We ran CAM-B3LYP on In4BiSb3 (P-43m) (+0.8% uniaxial strain along [001]) and found that its cell volume per atom is 35 Å³/atom.
We ran vdW-DF2 on ZrS2 (R-3m) and found that its cell volume per atom is 25 Å³/atom.
We ran PBEsol on rutile O₂Sn (-3% biaxial strain in the (110) plane) and found that its cell volume per atom is 12 Å³/atom. Measurements on unstrained O2Sn (P42/mnm) find a volume of 11.92 Å³/atom (diffraction).
We ran PBEsol on cubic AuInZr (F4̄3m, no. 216) and found that its cell volume per atom is 22 Å³/atom.
When tetragonal HfO₈SiZr₂ (I4̄2m, no. 121) is calculated with MS0, the cell volume per atom is 11 Å³/atom.
When L12 FeNi₃ (Pm3̄m, no. 221) is calculated with optB88-vdW, the cell volume per atom is 11 Å³/atom. In experiments on it, the volume is 11.14 Å³/atom (diffraction).
We ran TM on InNiSb (F-43m) and found that its cell volume per atom is 20 Å³/atom.
We ran SevenNet-0 (machine-learned potential) on rhombohedral AlGa₄PSb₄ (R3m, no. 160) and found that its cell volume per atom is 28 Å³/atom.
We ran r2SCAN on orthorhombic BaCaSe₄Sr₂ (Cmmm, no. 65) (-1.5% biaxial strain in the (010) plane) and found that its cell volume per atom is 30 Å³/atom.
We ran PBEsol on orthorhombic CrTa₃VW (Imm2, no. 44) and found that its cell volume per atom is 15 Å³/atom.
We ran SevenNet-0 (machine-learned potential) on RbClF (I4/mmm) and found that its cell volume per atom is 26 Å³/atom.
When Nb2GaC MAX phase (P63/mmc) (+0.8% biaxial strain in the (10-10) plane) is calculated with CHGNet 0.3.0 (machine-learned potential), the cell volume per atom is 15 Å³/atom.